DFT results

HSE06@PBE predicts that perovskite KZnF3 (space group Pm-3m, cubic) (uniaxial [001] strain of -2.25%, laterally clamped) has a calculated bandgap energy of 6.34 eV.
DFT (LDA) predicts that quadruple perovskite CaCu3Mn4O12 (space group Im-3, cubic) has a calculated bandgap energy of 0.00 eV.
DFT-PBE gives ScNbVMo (space group Pm, monoclinic) (+0.75% axial strain in the [100] direction) a calculated bandgap energy of 0.00 eV.
RPBE predicts that NiV2 (space group Fm-3m, cubic) has a calculated bandgap energy of 0.00 eV.
HSE06@PBE gives Zr3HfO8 (space group P-4m2, tetragonal) (-1% equibiaxial strain in (001)) a calculated bandgap energy of 6.22 eV.
HSE06@PBE gives Na2BaMgP2O8 (space group P-3, trigonal) (-0.75% equibiaxial strain in (0001)) a calculated bandgap energy of 6.86 eV.
revTPSS gives ScSb3Se3Te3 (space group Cm, monoclinic) a calculated bandgap energy of 0.50 eV.
r2SCAN+D3(BJ) gives Li2Ag4Se3 (space group P-3m1, trigonal) a calculated bandgap energy of 0.00 eV.
DFT-PBE gives BaSrHfZrO6 (space group F-43m, cubic) a calculated bandgap energy of 3.33 eV.
DFT-PBE gives β-Si3N4 (+2% equibiaxial strain in (10-10)) a calculated bandgap energy of 3.67 eV. Experimentally, unstrained Si3N4 (amorphous) has a band gap of 5.0 eV (298 K).
DFT-PBE gives Tl5Ga3 (space group C2/m, monoclinic) a calculated bandgap energy of 0.00 eV.
DFT-HSE06 gives TiO2 (space group P42/nmc, tetragonal) (lattice parameters set to HfO2 values) a calculated bandgap energy of 3.21 eV. Experimentally, unstrained TiO2 (phase not stated) has a band gap of 3.3 eV.
DFT-r2SCAN gives Pd3Pt (space group Pm-3m, cubic) (lattice parameters set to Fe3Pt values) a calculated bandgap energy of 0.00 eV.
HSE06@PBE predicts that HfZrO4 (space group P-4m2, tetragonal) (uniaxial [110] strain of +1.6%, laterally clamped) has a calculated bandgap energy of 6.12 eV.
DFT-PBE predicts that t-HfO2 (-1.5% axial strain in the [100] direction) has a calculated bandgap energy of 4.62 eV. Experimentally, HfO2 (phase not stated) has a band gap of 6.0 eV (gate oxide).
DFT (LDA) predicts that W2Mo2S5Se3 (space group Pm, monoclinic) (+2.4% axial strain in the [100] direction) has a calculated bandgap energy of 0.69 eV.
DFT-PBE gives cubic GeTe (remark: doubtful: the gap is so narrow that the bands may be crossed or inverted) a calculated bandgap energy of 0.09 eV. In experiments on GeTe (amorphous), the optical gap is 0.7 eV (298 K, Tauc gap).
DFT-r2SCAN gives Mg4GeSiO8 (space group I-4) a calculated bandgap energy of 4.23 eV.
DFT-PBE gives B2NP (space group P-4m2, tetragonal) a calculated bandgap energy of 0.48 eV.
HSEsol predicts that Ca2ZnH6 (space group I4/mmm, tetragonal) has a calculated bandgap energy of 1.55 eV.
optB88-vdW gives a sheet of HfZrSiGeTe8 (+2% uniaxial strain along a shortest lattice vector, other dimensions held) a calculated bandgap energy of 0.92 eV.
rev-vdW-DF2 gives delta-MoN (space group P63mc, hexagonal) (+2% biaxial strain in (0001), no Poisson relaxation) a calculated bandgap energy of 0.00 eV. When unstrained MoN (P63mc) is measured, the band gap is 0 eV (a metal, no gap).
PBEsol+U predicts that NaCuO (space group I4/mmm, tetragonal) (-3% equibiaxial strain in (100)) has a calculated bandgap energy of 1.53 eV.
DFT-PBE gives α-MnS (lattice parameters set to MgS values) a calculated bandgap energy of 0.00 eV.
WC predicts that AuNi3 (space group R-3m, rhombohedral) has a calculated bandgap energy of 0.00 eV.
DFT-PBE gives zeta′-Au5Sn (space group R32, rhombohedral) (lattice parameters set to Au5Ga values) a calculated bandgap energy of 0.00 eV. When unstrained Au5Sn (R32) is measured, the band gap is 0 eV (a metal, no gap).
DFT-PBEsol gives CrFeB8 (space group P2/m) (+3% uniaxial strain along [100], other dimensions held) a calculated bandgap energy of 0.00 eV.
WC gives Sn2GeSiO8 (space group Cmm2, orthorhombic) (+2% equibiaxial strain in (001)) a calculated bandgap energy of 0.94 eV.
DFT (LDA) predicts that Ti2MoN3 (space group Immm, orthorhombic) has a calculated bandgap energy of 0.00 eV.
r2SCAN+D3(BJ) predicts that WMoSe3Te (space group P3m1, trigonal) (-3.6% biaxial strain in (0001), no Poisson relaxation) has a calculated bandgap energy of 0.70 eV.
DFT-PBE predicts that a 2D form of Pt2ZrTiS8 has a calculated bandgap energy of 0.64 eV.
DFT-PBEsol predicts that Ta2WMoC4 (space group Amm2, orthorhombic) (-3% equibiaxial strain in (010)) has a calculated bandgap energy of 0.00 eV.